{"formula": "tetragonal MgZnO2", "sg": "P-4m2", "expt.": "Mg0.5Zn0.5O (alloy): band gap = 4.5 eV (film)", "xc": "HSE06@PBE", "calculated band gap [eV]": 3.60}
{"formula": "hexagonal TaO2", "sg": "P6_3/mmc", "expt.": "TaO2 (P42/mnm): band gap = 0.3 eV (film, spectroscopic ellipsometry)", "xc": "HSE06+D3(BJ)", "calculated band gap [eV]": 0.00}
{"formula": "cubic Ba2CaMoO6", "sg": "Fm-3m", "case": "+3% biaxial strain in the (001) plane", "xc": "PBE", "calculated band gap [eV]": 1.96}
{"formula": "YSc2In2N5", "sg": "Imm2", "case": "-0.8% biaxial strain in the (001) plane", "xc": "PBEsol", "calculated band gap [eV]": 1.13}
{"formula": "trigonal Ge2InSbTe5", "sg": "P3m1", "case": "+3% uniaxial strain along [1-100], other dimensions held", "xc": "rVV10", "calculated band gap [eV]": 0.00}
{"formula": "orthorhombic Ga5NP3As", "sg": "Imm2", "xc": "AM05", "calculated band gap [eV]": 0.51}
{"formula": "rhombohedral InBN2", "sg": "R3m", "xc": "HSE06", "calculated band gap [eV]": 1.95}
{"formula": "HfZr", "sg": "P-6m2", "case": "at 3 GPa", "xc": "PBE", "calculated band gap [eV]": 0.00}
{"formula": "AuAgAl", "sg": "R3m", "case": "+3.6% shear strain between [0001] and [11-20]", "xc": "PBE", "calculated band gap [eV]": 0.00}
{"formula": "monoclinic Pd2GeSi", "sg": "P2_1/m", "xc": "PBEsol", "calculated band gap [eV]": 0.00}
{"formula": "tetragonal RhRuAl2", "sg": "P4/mmm", "case": "on the lattice of RhCoAl2", "xc": "PBE", "calculated band gap [eV]": 0.00}
{"formula": "smithsonite (ZnCO3)", "sg": "R-3c", "case": "at 5 GPa", "xc": "LAK", "calculated band gap [eV]": 4.59}
{"formula": "trigonal Y3Sc2InN6", "sg": "P3m1", "xc": "GW (G0W0@PBEsol)", "calculated band gap [eV]": 1.22}
{"formula": "tetragonal Hf3GeO8", "sg": "P-42m", "case": "on the lattice of Hf3ZrO8", "xc": "r2SCAN", "calculated band gap [eV]": 4.50}
{"formula": "tetragonal In2AlP3", "sg": "I-4m2", "xc": "HSE06", "calculated band gap [eV]": 2.00}
{"formula": "tetragonal Ti2CuAl", "sg": "P4/mmm", "case": "-1% biaxial strain in the (001) plane", "xc": "PBE", "calculated band gap [eV]": 0.00}
{"formula": "BiSbSe3", "case": "sheet, +1% biaxial strain in its plane", "xc": "SCAN", "calculated band gap [eV]": 0.62}
{"formula": "monoclinic Ti2GeO6", "sg": "C2", "xc": "mBJ", "calculated band gap [eV]": 4.75}
{"formula": "trigonal Cu2AlGaO4", "sg": "P-3m1", "expt.": "CuAl0.5Ga0.5O2 (alloy, R-3m): band gap = 2.84 eV (optical absorption)", "xc": "PBE0", "calculated band gap [eV]": 3.65}
{"formula": "orthorhombic Ca2Co2O5", "sg": "Pbam", "xc": "PBEsol", "calculated band gap [eV]": 0.00}
{"formula": "Ba3CaTa2O9", "sg": "P-3m1", "xc": "HSE06@PBE", "calculated band gap [eV]": 5.08}
{"formula": "FeB-type TiSi", "sg": "Pnma", "case": "+1.2% biaxial strain in the (001) plane", "expt.": "unstrained TiSi (Pnma): band gap = 0 eV (metallic, no gap)", "xc": "PBEsol", "calculated band gap [eV]": 0.00}
{"formula": "rhombohedral Co3Ni2Si10", "sg": "R-3m", "xc": "optB88-vdW", "calculated band gap [eV]": 0.00}
{"formula": "orthorhombic Ta3NbRu4", "sg": "Pmmm", "xc": "PBEsol", "calculated band gap [eV]": 0.00}
{"formula": "tetragonal Fe7Co4Ni3", "sg": "P4mm", "case": "+0.75% shear strain between [110] and [001]", "xc": "PBEsol", "calculated band gap [eV]": 0.00}
{"formula": "B2 MnZn", "case": "-1.6% biaxial strain in the (001) plane", "xc": "PW91", "calculated band gap [eV]": 0.00}
{"formula": "tetragonal SrCa2F6", "sg": "I4/mmm", "xc": "PBEsol", "calculated band gap [eV]": 6.71}
{"formula": "RbCl", "sg": "Pm-3m", "expt.": "RbCl (Fm-3m): band gap = 8.29 eV", "xc": "GW (G0W0@LDA)", "calculated band gap [eV]": 7.78}
{"formula": "trigonal MoWN2", "sg": "P3m1", "case": "+1% biaxial strain in the (10-10) plane", "xc": "PBE", "calculated band gap [eV]": 0.00}
{"formula": "rutile VO2", "case": "-1% uniaxial strain along [001]", "expt.": "unstrained VO2 (phase not stated): band gap = 0.6 eV (insulating phase)", "xc": "PW91", "calculated band gap [eV]": 0.00}
{"formula": "Mo2S3Se", "sg": "P3m1", "case": "-3% biaxial strain in the (0001) plane", "expt.": "Mo2S3Se (alloy, P63/mmc): optical gap = 1.79 eV (1 layer, photoluminescence)", "xc": "GW (G0W0@LDA)", "remark": "doubtful", "calculated band gap [eV]": 1.35}
{"formula": "rhombohedral Li4PCl", "sg": "R-3m", "case": "-4.5% biaxial strain in the (0001) plane, other dimensions held", "xc": "vdW-DF-cx", "calculated band gap [eV]": 0.58}